MnGa2Se4 (manganese selenogallate) (I-42m, tetragonal) by DFT (r2SCAN) => largest spin moment on one atom 4.398 μB [expt.: MnGa2Se4 (I-4): ordered moment 4.8 μB (for Mn, neutron powder diffraction at 4.2 and 3 K)]
BaHOBr (P63mc, hexagonal) by AM05 => calculated band gap 4.61 eV
chalcopyrite CuGaS2 (I-42d), +1.5% biaxial strain in the (001) plane by GW (G0W0@HSE06) => calculated smallest direct gap 2.077 eV [expt.: unstrained CuGaS2 (chalcopyrite, I-42d): band gap 2.4 eV (direct)]
intermetallic Lu5In (P4/mmm, tetragonal), keeping the Y5In lattice by DFT (r2SCAN) => density of states within about 0.2 eV of the Fermi level 1.383 states/eV per atom
intermetallic Ir3SnPb2 (R32, rhombohedral) by DFT (r2SCAN) => density of states within about 0.4 eV of the Fermi level 0.473 states/eV per atom, highest zone-centre vibration of the computed cell 183.6 cm⁻¹, energy of mixing from IrSn and IrPb in the P63/mmc structure 1.890 meV/atom
wurtzite magnesium telluride, +1.5% (0001) biaxial strain, out-of-plane dimension fixed by DFT (PBEsol) => energy relative to the unstrained cell 3.728 meV/atom, mean in-plane stress, positive in tension 1.178 GPa
manganese zinc telluride (MnZn3Te4) (P-42m, tetragonal) by revM11 => calculated band gap 6.48 eV
intermetallic W2MoRu (Fm-3m, cubic) by RPA@r2SCAN => formation energy 0.18 eV per atom
V5Mo (P-3m1), +2.4% biaxial strain in the (0001) plane by DFT (r2SCAN) => density of states within about 0.2 eV of the Fermi level 1.320 states/eV per atom, mean in-plane stress, positive in tension 2.317 GPa
Cd3Pt4Cu (I4/mmm) by PET-OMAD-S (machine-learned potential) => volume 15.8 Å³ per atom
LaRu2GeP (I4mm, tetragonal), +2% (001) biaxial strain, out-of-plane dimension fixed by DFT (r2SCAN) => mean distance to the nearest neighbour 2.559 Å, shortest distance from Ge to its first shell of neighbours 2.473 Å, longest distance from Ge to its first shell of neighbours 2.880 Å
strontium aluminum germanide (Sr2Al3Ge) (Pmm2, orthorhombic) by DFT (PBEsol) => formation energy -0.36 eV per atom
Mg4GeS2O3 (Cm, monoclinic) by hybrid DFT (HSE06) => calculated smallest direct gap 3.027 eV
intermetallic SrMgAu2 (P4/mmm, tetragonal) by hybrid DFT (HSE06) => calculated band gap 0.00 eV
intermetallic Sc3Ir2Ga (P4/mmm, tetragonal) by DFT (r2SCAN) (remark: doubtful) => density of states within about 0.2 eV of the Fermi level 0.342 states/eV per atom
CdHgSTe (Pmm2, orthorhombic), (001) biaxial strain, ε = +0.8% by GAM (remark: without LO-TO splitting) => highest zone-center phonon frequency 222 cm⁻¹
magnesium mercury chloride (MgHg2Cl6) (C2/m, monoclinic) by r2SCAN+D3(BJ) => lowest optical phonon at the zone centre (negative if imaginary) 20.57 cm⁻¹
Ta3Tl (P4/mmm) by PET-OMat-S (machine-learned potential) => lowest optical phonon at the zone centre (negative if imaginary) 104.8 cm⁻¹
Ag2AlBSe4 (I-4) by DFT (PBEsol) => formation energy -0.31 eV per atom
sodium lithium hydride (NaLi3H4) (Pm-3m, cubic) by HSE06@PBE => calculated band gap 4.49 eV
wolframite-type gallium orthotantalate (P2/c, monoclinic), (001) biaxial strain, ε = -2.4% by evGW@r2SCAN => calculated band gap 5.98 eV [expt.: unstrained GaTaO4 (P2/c): band gap 4.61 eV (powder, diffuse reflectance)]
gallium aluminum phosphide (GaAl4P5) (I-4, tetragonal), +1% (110) biaxial strain, out-of-plane dimension fixed by DFT (r2SCAN) (remark: without LO-TO splitting) => highest zone-center phonon frequency 431 cm⁻¹
Mg3Au4Al (P4/mmm) by BLYP => density of states within about 0.2 eV of the Fermi level 0.300 states/eV per atom
BaSrAgAuO4 (P-1, triclinic) by r2SCAN+D4 => volume 16.6 Å³ per atom
CdSe (cadmium(II) selenide) (P63/mmc, hexagonal) by SevenNet-l3i5 (machine-learned potential) => volume 24.0 Å³ per atom [expt.: CdSe (P63mc): volume 28.05 Å³/atom (diffraction)]
Mn2GaSi (P4/mmm) by AM05 => net magnetic moment 0.98 μB per atom
Ca2Ag3Au3Ga4 (Imm2) by hybrid DFT (HSE06) => density of states within about 0.4 eV of the Fermi level 0.278 states/eV per atom, highest zone-centre vibration of the computed cell 225.6 cm⁻¹, energy of mixing from CaAg3Ga2 and CaAu3Ga2 in the Cmmm structure -23.73 meV/atom
TiMo3 (Cmcm), on the lattice of TiV3 by DFT (r2SCAN) => electron-phonon coupling constant λ 0.332, electrons' mean free path at 300 K 11.91 nm
W10AgAu (C2/m) by DFT (PBEsol) => mean distance from the W site to its 14 nearest neighbours 2.926 Å
LiClF2 (R-3m, rhombohedral) by DFT (r2SCAN) => formation energy -1.72 eV per atom
scandium nitride (Sc2N) (I41/amd, tetragonal) by PET-OMat-S (machine-learned potential) => elastic constant C44 83.24 GPa, Poisson's ratio (Hill average) 0.229, longitudinal speed of sound in a polycrystal 7.666 km/s, transverse speed of sound in a polycrystal 4.545 km/s, elastic Debye temperature 593.0 K
Cu2GaGe3 (P-4m2) by MACE-MPA-0 (machine-learned potential) => volume 17.4 Å³ per atom